Compound & Symmetry & System & Method & Remark & Result & observed \\
\hline
Li1 Na1 Se3 Zr1 & C2/m, #12 & +1.6% biaxial strain in the (001) plane, other dimensions held & DFT-HSE06 & - & frequency of the lowest Γ-point optical mode (negative values denote imaginary frequencies) 14.17 cm^-1 & - \\
wurtzite AlSb & - & - & DD-RSH-CAM & - & theoretical smallest direct gap 1.572 eV & AlSb (F-43m): smallest direct gap 2.22 eV (single crystal, 300 K, p-type, electroreflectance) \\
Mo1 O8 V2 & Cmm2, #35 & -1.5% uniaxial strain along [010] & DFT-PBEsol & without LO-TO splitting & highest Γ-point phonon frequency 985 cm^-1 & - \\
Mn1 Zn12 & Im-3, #204 & - & SevenNet-l3i5 (machine-learned potential) & - & frequency of the lowest Γ-point optical mode (negative values denote imaginary frequencies) 47.68 cm^-1 & - \\
Mg1 O2 Sr1 & P4/nmm, #129 & - & B3PW91 & - & theoretical bandgap 5.08 eV & - \\
Cu1 Ga4 Pd1 & P4/mmm, #123 & - & DFT-r2SCAN & - & E$_{f}$ -0.28 eV atom⁻¹ & - \\
Au4Sn & I4/m & - & DFT-PBEsol & - & DOS within ~0.4 eV of E$_{F}$ 0.303 states/eV per atom; highest zone-center phonon frequency of the computed cell 122.7 cm^-1 & - \\
Al1 As1 Bi1 In1 & P-4m2, #115 & on the lattice of InAlAsSb & DFT-r2SCAN & - & avg. NN distance r$_{NN}$ 2.596 angstrom; ⟨d⟩ from the Bi site to its 4 NNs 2.747 angstrom & - \\
Au2 F8 Li1 Na1 & C2/m, #12 & +2.4% biaxial strain in the (001) plane & DFT-r2SCAN & without LO-TO splitting & highest Γ-point phonon frequency 598 cm^-1 & - \\
TiZrS3Se & Cm & - & DFT-HSE06 & doubtful: it includes the strain energy of another functional's geometry & E$_{f}$ -1.54 eV atom⁻¹ & - \\
Mo3Ru & P4/mmm & on the lattice of Ta3Ru & DFT-r2SCAN & - & DOS within ~0.2 eV of E$_{F}$ 1.255 states/eV per atom; mean Fermi velocity ⟨v$_{F}$⟩ 3.235 10⁵ m/s & - \\
Cu2ZnSiS4 & Pc & -1.2% biaxial strain in the (100) plane & DFT-PBEsol & - & cell volume per atom 17.3 Å3/atom & unstrained Cu2ZnSiS4 (Pmn21): volume 18.26 Å³/atom (296 K, diffraction) \\